DFT results

CdP₄ [P2₁/c, No. 14], single point on the r2SCAN geometry; LC-ωPBE; theoretical Eg 5.28 eV; vs experiment: optical gap = 1.0 eV (monoclinic, polycrystal, 300 K, optical absorption edge)
spinel CdIn2O4 [Fd-3m]; PBE0; theoretical Eg 3.23 eV
Nb [Im-3m, No. 229]; PBEsol; elastic tensor component C33 265 GPa; elastic tensor component C44 15.7 GPa; elastic tensor component C66 15.7 GPa; vs experiment: C44 = 28.73 GPa (bcc, single crystal, 300 K)
MoB-type WB; BLYP; elastic tensor component C33 488 GPa; elastic tensor component C44 182 GPa; elastic tensor component C66 203 GPa
half-Heusler CoHfSb; revPBE; aggregate shear modulus 79.6 GPa; polycrystalline elastic modulus E 199 GPa; polycrystalline Poisson's ratio ν 0.253; elastic tensor component C11 261 GPa; elastic tensor component C12 71.3 GPa; elastic tensor component C13 71.3 GPa; vs experiment: Young's modulus = 192 GPa (sound velocities)
downeyite (SeO₂); PBEsol; average volume per atom 14.8 Å³/atom; vs experiment: volume = 14.65 Å³/atom (173 K, diffraction)
TlCuSe2 [I-42d]; HSEsol; average volume per atom 24.8 Å³/atom; vs experiment: volume = 24.81 Å³/atom (diffraction)
2H-SnS₂, r2SCAN+rVV10 optimized structure; r²SCAN+rVV10 with independent particles and HSE06's gap, where absorption reaches 1 per μm (remark: by direct transitions alone, 0.45 eV above the indirect gap); theoretical optical (excitonic) gap 2.77 eV; vs experiment: band gap = 2.29 eV (300 K, piezoreflectance)
perovskite SnCaO₃; r²SCAN0; a-axis lattice constant 5.638 Å; unit-cell edge length b 7.841 Å; lattice constant c 5.481 Å; vs experiment: a = 3.93 Å (E2_1 (perovskite type), on the paper's own axes)
NH₄Cl phase III; r²SCANh; heat of formation -0.67 eV atom⁻¹; vs experiment: NH4Cl (solid, Pm-3m): formation enthalpy = -314 kJ/mol (298 K)
ThOS [P4/nmm]; BLYP; average volume per atom 18.7 Å³/atom; vs experiment: volume = 17.66 Å³/atom (diffraction)
full-Heusler GaFeCo₂; revPBE; average volume per atom 11.9 Å³/atom; vs experiment: volume = 11.80 Å³/atom (diffraction)
ZnTe [F-43m], on the r2SCAN+rVV10 structure; B3LYP; theoretical minimum direct energy gap 2.50 eV; vs experiment: band gap = 2.26 eV (cubic, 300 K)
alamosite (PbSiO₃); PBE0; theoretical minimum direct energy gap 5.06 eV
AgInTe2 [I-42d], on the r2SCAN+rVV10 structure; HISS; theoretical Eg 1.31 eV; vs experiment: band gap = 1.04 eV
Heusler MnRu₂Ge; LAK; heat of formation -0.37 eV atom⁻¹
SiI₄ [Pa-3, No. 205]; r²SCANh; average volume per atom 46.7 Å³/atom; vs experiment: volume = 42.98 Å³/atom (diffraction)
1T-ZrSe₂ [P-3m1, No. 164]; LDA; average volume per atom 23.4 Å³/atom
bcc W; vdW-DF-cx; elastic tensor component C33 549 GPa; elastic tensor component C44 151 GPa; elastic tensor component C66 151 GPa; vs experiment: C44 = 151 GPa (bcc, single crystal, 298 K)
hexagonal La₂O₂S; PBEsol; average volume per atom 19.2 Å³/atom; vs experiment: volume = 19.70 Å³/atom (diffraction)
CaF2 [Fm-3m]; BLYP (remark: without LO-TO splitting); highest Γ-point phonon frequency 303 1/cm; vs experiment: highest zone-centre phonon = 320 cm⁻¹ (fluorite, Raman spectroscopy)
NaYbS2 [R-3m]; rVV10; magnetic moment per atom 0.19 μB/atom; vs experiment: saturation moment per atom = 0.4 μB (in a saturating field, in the basal plane, high-field magnetization)
Heusler AlVMn₂; vdW-DF3-opt2; magnetic moment per atom 0.49 μB/atom; vs experiment: saturation moment per atom = 0.485 μB (full Heusler, 5 K, magnetisation)
fergusonite LaNbO4 [C2/c]; r²SCAN; atomization energy per atom 7.05 eV atom⁻¹